Calculated properties

| formula | symmetry | case | method | strong-absorption onset (α = 10 μm⁻¹) [eV] | optical reflectivity at a wavelength of 589 nm [%] | RI at 589 nm | 589 nm extinction coefficient | RI at 193 nm | 193 nm extinction coefficient | measured |
|---|---|---|---|---|---|---|---|---|---|---|
| wolframite-type GaTaO4 | P2/c | - | SCAN+rVV10 | 4.659 | 14.76 | 2.248 | 0.000 | 2.125 | 1.300 | - |
| trigonal silicon carbide | P3m1 | +1% uniaxial strain along [1-100] | mBJ | 5.564 | 18.69 | 2.523 | 0.000 | 3.851 | 0.737 | unstrained SiC (α, 6H, P63mc): refractive index = 2.67 |
| stillwellite-type lead borophosphate | - | +2.4% biaxial strain in the (10-10) plane | LAK | 5.505 | 8.954 | 1.854 | 0.000 | 2.369 | 0.422 | - |
| tetragonal bismuth oxyselenide | I4/mmm | - | N12 | 1.691 | 40.58 | 4.314 | 0.895 | 1.177 | 1.757 | - |
| scrutinyite-type tin dioxide | - | -2.4% uniaxial strain along [001] | r²SCAN | 4.204 | 12.33 | 2.082 | 0.004 | 2.236 | 0.528 | unstrained SnO2 (rutile, P42/mnm): refractive index = 2 (approximate) |
| Sc2VAsO8 | Amm2 | +0.75% biaxial strain in the (001) plane | r²SCAN | 4.080 | 12.61 | 2.101 | 0.000 | 2.147 | 1.044 | - |
| trigonal LaScAl2O6 | P-3m1 | +1.5% uniaxial strain along [11-20], other dimensions held | r²SCAN | 5.010 | 11.28 | 2.011 | 0.000 | 2.295 | 0.531 | - |
| monoclinic ZnBe2S3 | Cc | - | LC-ωPBE | 10.22 | 9.866 | 1.916 | 0.000 | 2.102 | 0.000 | - |
| tetragonal Al2SSe2 | I41md | at 2 GPa | HSE06 | 5.103 | 14.45 | 2.227 | 0.000 | 3.077 | 1.719 | - |
| hexagonal lithium peroxide | P63/mmc | - | DD-r²SCANH | 7.464 | 4.931 | 1.571 | 0.000 | 1.749 | 0.001 | - |
| tetragonal HfTiGe2O8 | I-4 | - | vdW-DF2 | 2.562 | 21.31 | 2.715 | 0.000 | 1.883 | 1.076 | - |
| orthorhombic Cs2TlPO4 | Imm2 | - | PBEsol | 3.840 | 10.86 | 1.983 | 0.000 | 1.483 | 0.541 | - |
| orthorhombic Sb2SO6 | Ccce | on the lattice of Sb2SeO6 | SCAN | 3.229 | 18.72 | 2.525 | 0.000 | 2.010 | 1.783 | - |
| orthorhombic Th4N2As2SO | C222 | - | PBEsol | 1.143 | 40.01 | 4.215 | 0.953 | 1.498 | 1.781 | - |
| B3N2P | Fmm2 | at 1 GPa | rev-vdW-DF2 | 2.215 | 33.94 | 3.787 | 0.127 | 1.738 | 0.764 | - |
| InSeO3F | P-1 | - | MS-B86bl | 4.648 | 9.909 | 1.919 | 0.000 | 2.072 | 0.903 | - |
| rhombohedral BaSrTl2I6 | R3 | +4.5% uniaxial strain along [0001], other dimensions held | HSE06 | 4.562 | 10.72 | 1.973 | 0.000 | 1.611 | 1.480 | - |
| monoclinic silane | C2/c | at 8 GPa | PBEsol+D3(BJ) | 4.599 | 16.56 | 2.372 | 0.000 | 3.354 | 1.998 | - |
| tetragonal cadmium gallium telluride | P-42m | on the lattice of MgGa2Te4 | r²SCAN | 2.167 | 31.08 | 3.463 | 0.424 | 1.445 | 2.292 | unstrained CdGa2Te4 (I-4): refractive index = 3 (spectroscopic ellipsometry) |
| cubic perovskite cesium cadmium fluoride | Pm-3m | - | r²SCAN | 6.228 | 5.216 | 1.592 | 0.000 | 1.850 | 0.178 | - |
| CsCl-type SrTe | Pm-3m | - | r²SCAN | 2.277 | 28.43 | 3.268 | 0.222 | 1.719 | 1.950 | SrTe (Fm-3m): refractive index = 2.367 (at 656 nm) |
| monoclinic BaGe3Te4 | Pm | - | revTPSS | 1.154 | 46.41 | 4.215 | 2.065 | 1.125 | 1.906 | - |
| hexagonal barium fluoride | P63/mmc | at 4 GPa | WC | 7.023 | 7.134 | 1.729 | 0.000 | 2.031 | 0.001 | BaF2 (Fm-3m) at ambient pressure: refractive index = 1.472 (powder, at 589 nm, grain immersion) |
| rhombohedral Lu2MoWN6 | R3 | - | mBEEF | 1.976 | 41.86 | 4.484 | 0.880 | 2.335 | 1.512 | - |
| Cs4BiPO5 | Cm | - | DD-RSH-CAM | 3.789 | 8.808 | 1.844 | 0.000 | 2.005 | 0.598 | - |
| monoclinic SrP3 | C2/m | - | mBJ | 2.225 | 31.01 | 3.463 | 0.398 | 2.067 | 2.226 | - |
| trigonal ZrPt2S4Se2 | P3m1 | - | rev-vdW-DF2 | 1.181 | 49.63 | 3.620 | 2.721 | 1.886 | 1.883 | - |
| Ga7N3Sb2As2 | P1 | - | TASK | 2.028 | 33.90 | 3.693 | 0.570 | 1.949 | 2.416 | - |
| orthorhombic PbMgSe2 | Pmc21 | on the lattice of PbCdSe2 | r²SCAN | 2.878 | 22.33 | 2.792 | 0.000 | 1.567 | 1.393 | - |
| monoclinic Mg2Ta2O7 | C2/m | -1.5% uniaxial strain along [100] | r²SCAN | 5.076 | 10.17 | 1.936 | 0.000 | 2.261 | 0.527 | - |
| Mg2AsN3 | Cmc21 | +1.12% shear strain between [100] and [001] | HLE17 | 4.376 | 13.17 | 2.139 | 0.000 | 2.632 | 0.683 | - |
| ε-bismuth oxide | - | - | TM | 3.168 | 20.27 | 2.638 | 0.000 | 2.032 | 1.743 | Bi2O3 (P21/c): refractive index = 2.45 (at 589 nm) |